According to PET-OMat-S (machine-learned potential), TiCoGe₂ in Pmn2₁, orthorhombic has a Hill shear modulus of 42.26 GPa, an isotropic Young's modulus in the Voigt–Reuss–Hill (VRH) scheme of 114.7 GPa, a polycrystalline Poisson's ratio ν (Hill average) of 0.356, a vL (polycrystal) of 5.118 km/s, a S-wave velocity of the polycrystalline material of 2.417 km/s and a Debye temperature derived from elastic moduli of 332.3 K.
At the MACE-MPA-0 (machine-learned potential) level, HgAs2O6 in P-31m shows a Hill shear modulus of 39.14 GPa, an isotropic Young's modulus in the Voigt–Reuss–Hill (VRH) scheme of 106.8 GPa, an elastic constant C11 of 272.4 GPa, an elastic constant C12 of 140.3 GPa, an elastic constant C13 of 69.68 GPa and an elastic constant C33 of 152.6 GPa.
According to MACE-MPA-0 (machine-learned potential), CoPdNi₂ in R3m, rhombohedral has a Hill shear modulus of 91.45 GPa, an isotropic Young's modulus in the Voigt–Reuss–Hill (VRH) scheme of 237.9 GPa, an elastic constant C11 of 340.9 GPa, an elastic constant C12 of 147.9 GPa, an elastic constant C13 of 114.2 GPa and an elastic constant C33 of 356.0 GPa.
According to MACE-MPA-0 (machine-learned potential), Fe₂PtPd₃Ni₆ in Pmm2, orthorhombic has a Hill shear modulus of 79.05 GPa, an isotropic Young's modulus in the Voigt–Reuss–Hill (VRH) scheme of 208.4 GPa, a polycrystalline Poisson's ratio ν (Hill average) of 0.318, a vL (polycrystal) of 5.281 km/s, a S-wave velocity of the polycrystalline material of 2.729 km/s and a Debye temperature derived from elastic moduli of 389.3 K.
At the LDA level, RuSe₂ in Pa3̄, cubic shows a Hill shear modulus of 101.0 GPa, an isotropic Young's modulus in the Voigt–Reuss–Hill (VRH) scheme of 250.2 GPa, an elastic constant C11 of 338.6 GPa, an elastic constant C12 of 69.60 GPa, an elastic constant C44 of 83.32 GPa and a polycrystalline Poisson's ratio ν (Hill average) of 0.238.
At the r2SCAN+rVV10 level, cubic ZrO2 in Fm-3m shows a Hill shear modulus of 116.8 GPa, an isotropic Young's modulus in the Voigt–Reuss–Hill (VRH) scheme of 305.0 GPa, an elastic constant C11 of 563.7 GPa, an elastic constant C12 of 111.1 GPa and an elastic constant C44 of 72.48 GPa. Measurements on it find a Young's modulus of 200 GPa (cubic, ceramic, 293 K), a C11 of 410 GPa (cubic, single crystal, Y2O3-stabilised, 4-20 wt% Y2O3), a C12 of 110 GPa (cubic, single crystal) and a C44 of 60 GPa (cubic, single crystal). Measurements on ZrO2 (baddeleyite, P21/c) find a shear modulus of 97 GPa.
At the MACE-MPA-0 (machine-learned potential) level, Ca₃BaO in Pm3̄m, cubic shows a Hill shear modulus of 7.83 GPa, an isotropic Young's modulus in the Voigt–Reuss–Hill (VRH) scheme of 21.37 GPa, an elastic constant C11 of 26.59 GPa, an elastic constant C12 of 26.27 GPa and an elastic constant C44 of 25.31 GPa.
According to MACE-MPA-0 (machine-learned potential), NbMoRu₆ in P6̄m2, hexagonal has a Hill shear modulus of 127.8 GPa, an isotropic Young's modulus in the Voigt–Reuss–Hill (VRH) scheme of 334.0 GPa, an elastic constant C11 of 455.0 GPa, an elastic constant C12 of 193.9 GPa, an elastic constant C13 of 194.1 GPa and an elastic constant C33 of 529.8 GPa.
According to PBE, beta-GeTe has a Hill shear modulus of 41.93 GPa, an isotropic Young's modulus in the Voigt–Reuss–Hill (VRH) scheme of 98.01 GPa, an elastic constant C11 of 150.0 GPa, an elastic constant C12 of -1.02 GPa and an elastic constant C44 of 27.66 GPa. Experiment gives GeTe (R3m) a shear modulus of 20 GPa (resonant ultrasound spectroscopy at room temperature) and a Young's modulus of 50.9 GPa (resonant ultrasound spectroscopy at room temperature).
At the GFN1-xTB (tight binding) level, rock-salt GaN in Fm-3m (at 10 GPa) shows a Hill shear modulus of 82.62 GPa, an isotropic Young's modulus in the Voigt–Reuss–Hill (VRH) scheme of 210.7 GPa and an enthalpy relative to the P63/mmc phase of 82.66 meV/atom. When GaN (P63mc) at ambient pressure is measured, the Young's modulus is 290 GPa. When GaN (wurtzite, P63mc) at ambient pressure is measured, the shear modulus is 121 GPa (single crystal, indentation).
At the SevenNet-l3i5 (machine-learned potential) level, CsAlSiO₄ in P1, triclinic shows a Hill shear modulus of 28.82 GPa, an isotropic Young's modulus in the Voigt–Reuss–Hill (VRH) scheme of 71.92 GPa, a maximum phonon frequency at Γ (simulation cell) of 1139 1/cm, a relative energy vs. Pna21 ordering of 55.28 meV/atom, a polycrystalline Poisson's ratio ν (Hill average) of 0.248 and a vL (polycrystal) of 4.935 km/s.
At the MACE-MPA-0 (machine-learned potential) level, In5PAs4 in I-4 shows a Hill shear modulus of 22.54 GPa, an isotropic Young's modulus in the Voigt–Reuss–Hill (VRH) scheme of 59.70 GPa, an elastic constant C11 of 80.83 GPa, an elastic constant C12 of 40.72 GPa, an elastic constant C13 of 48.03 GPa and an elastic constant C33 of 73.94 GPa.